silicon carbide [No. 156] was studied in DFT (PBEsol), where its mean atomic volume equals 10.7 Å³ per atom. In the lab, SiC (27-layer polytype, R3m) shows a volume of 10.34 Å³/atom (diffraction).
Within PET-OMAD-S (machine-learned potential), SnSi7 [P3m1] is found to have a mean atomic volume of 21.6 Å³ per atom.
ZrNiGe half-Heusler was studied in DFT (PBE), where its mean atomic volume equals 17.0 Å³ per atom.
ordered Mg₀.₅Hg₀.₅S [No. 115] (+2% biaxial strain in the (001) plane) was studied in DFT (PBEsol), where its mean atomic volume equals 24.1 Å³ per atom.
AlB2-type zirconium diboride (at 5 GPa) was studied in PET-OMAD-S (machine-learned potential), where its mean atomic volume equals 9.9 Å³ per atom. Measurements on ZrB2 (P6/mmm) at ambient pressure find a volume of 10.18 Å³/atom (diffraction).
Ti₃Sb [No. 223] was studied in DFT (PBEsol), where its mean atomic volume equals 17.1 Å³ per atom. As measured, Ti3Sb (Pm-3n) has a volume of 17.76 Å³/atom (diffraction).
C40 CrSi2 [P6222] was studied in DFT (PBEsol), where its mean atomic volume equals 11.6 Å³ per atom. When it is measured, the volume is 12.02 Å³/atom (diffraction).
Within r2SCAN meta-GGA, Na₃VSe₄ [No. 217] is found to have a mean atomic volume of 24.7 Å³ per atom.